- SiGe5N8 (Pm), (001) biaxial strain, ε = +2.4%: PBEsol theoretical band gap 2.0 eV
- MnFe2PdNi8 (P4mm): vdW-DF-cx net moment 1.2 μB/atom
- GaS (gallium monosulfide), 2D form: HSE06@PBE ionization energy 6.8 eV
- K3Mo2Cl9 (P63/mmc), +1.2% biaxial strain in the (0001) plane: MACE-MPA-0+D3(BJ) (machine-learned potential) energy relative to the unstrained cell 0.880 meV/atom, mean in-plane stress, positive in tension 0.433 GPa
- rutile MnF2 (P42/mnm): PBE volume 13 Å³/atom; vs expt.: volume 13.11 Å³/atom (diffraction)
- Sn7Si (P3m1): r²SCAN shear modulus (Hill average) 27.06 GPa, Young's modulus (Hill average) 67.86 GPa, elastic constant C11 84.08 GPa, elastic constant C12 30.78 GPa, elastic constant C13 21.61 GPa, elastic constant C33 97.22 GPa
- B2 platinum manganese: LDA volume 14 Å³/atom; vs expt.: MnPt (P4/mmm): volume 14.66 Å³/atom (diffraction)
- W2Mo2S3Te5 (Pm), (001) biaxial strain, ε = -1.2%: rev-vdW-DF2 (remark: doubtful: the gap is so narrow that the bands may be inverted) mean electron mass 0.58 m_e
- YScO3 (yttrium orthoscandate) (P3m1): MACE-MPA-0 (machine-learned potential) volume 13 Å³/atom
- InGaO3 (R3c), (10-10) biaxial strain, ε = +2%: MACE-MPA-0 (machine-learned potential) energy relative to the unstrained cell 7.060 meV/atom, mean in-plane stress, positive in tension 4.825 GPa
- CrTiHfN3 (P3m1), (0001) biaxial strain, ε = -1%: PBEsol theoretical band gap 0.0 eV
- ZrSi2O6 (C2): PBEsol lowest optical phonon at the zone centre (negative if imaginary) 67.82 cm⁻¹, mean electronic relative permittivity 2.732, long-wavelength refractive index (mean over directions) 1.653
- ZrTi2MoSi8 (C222), -1.2% [001] uniaxial strain: PBE longest distance from Zr to its first shell of neighbours 2.862 Å, mean transverse strain 0.193 %
- ZrCl4 (P2/c): LDA volume 25 Å³/atom; vs expt.: volume 27.82 Å³/atom (diffraction)
- ScGaB2N4 (Amm2), +1% uniaxial deformation along [010], cell otherwise fixed: AM05 energy relative to the unstrained cell 1.016 meV/atom, uniaxial stress, positive in tension 3.949 GPa
- Mn2HfTiO6 (R3): LDA mean electron mass 2.15 m_e
- Pb3S2Se (I4/mmm), +1.5% uniaxial deformation along [001], cell otherwise fixed: r²SCAN theoretical smallest direct gap 0.673 eV
- BiSbSe2Te (R3m), ε_biax = +2.4% in the (0001) plane, all other strains zero: PET-OMAD-S+D3(BJ) (machine-learned potential) (remark: without LO-TO splitting) top optical phonon 174 cm-1; vs expt.: unstrained BiSbSe2Te (R3m): highest zone-centre phonon 186.6 cm⁻¹ (5 K, polarised Raman scattering)
- CuAuO2 (R-3m), constrained to the CuScO2 lattice: PBEsol density of states within about 0.2 eV of the Fermi level 0.760 states/eV per atom, mean Fermi velocity 2.320 10⁵ m/s
- hexagonal molybdenum monophosphide, under 5 GPa: WC density of states within about 0.2 eV of the Fermi level 0.388 states/eV per atom, mean Fermi velocity 6.240 10⁵ m/s
- HGaO2 (Pnma), constrained to the HScO2 lattice: PBE mean distance to the nearest neighbour 1.494 Å, mean distance from the Ga site to its 6 nearest neighbours 2.107 Å
- Cs2Se (caesium selenide) (P63/mmc): PBE volume 44 Å³/atom
- Fe2CoNi (P4mm): PBEsol volume 11 Å³/atom
- SnZnSeTe (R3m): PBEsol energy of formation -0.3 eV/atom
- NaOH (Pbcm), -0.75% biaxial strain in the (010) plane: PBEsol volume 10 Å³/atom; vs expt.: unstrained NaOH (P21/m): volume 10.98 Å³/atom (diffraction)
- MgHgCu (Imma): LDA density of states within about 0.2 eV of the Fermi level 0.315 states/eV per atom
- TiTaCo6 (P4/mmm): PBEsol lattice constant a 3.559 Å, lattice constant c 7.099 Å, density 10.76 g/cm³, mean distance to the nearest neighbour 2.498 Å, shortest distance from Co to its first shell of neighbours 2.491 Å, longest distance from Co to its first shell of neighbours 2.535 Å
- In3Al (I4/mmm): revTPSS theoretical band gap 0.0 eV
- PAsO4 (Pnma), (100) biaxial strain, ε = -1%: r2SCAN+D3(BJ) longest distance from P to its first shell of neighbours 1.566 Å, strain normal to the (100) plane 0.865 %
- NbW3Se6Te2 (Pm): optB88-vdW volume 23 Å³/atom
- MnTe (manganese(II) telluride) (P63/mmc), (11-20) biaxial strain, ε = +1%: PBEsol (remark: doubtful) density of states within about 0.2 eV of the Fermi level 0.326 states/eV per atom
- PtCu2 (I4/mmm): PBE density of states within about 0.2 eV of the Fermi level 0.382 states/eV per atom, mean Fermi velocity 7.738 10⁵ m/s, Drude plasma energy (mean over directions) 6.902 eV, Drude plasma energy (in the basal plane) 7.149 eV, Drude plasma energy (along c) 6.380 eV, resistivity times mean free path, ρλ (mean over directions) 8.375 10⁻¹⁶ Ω m²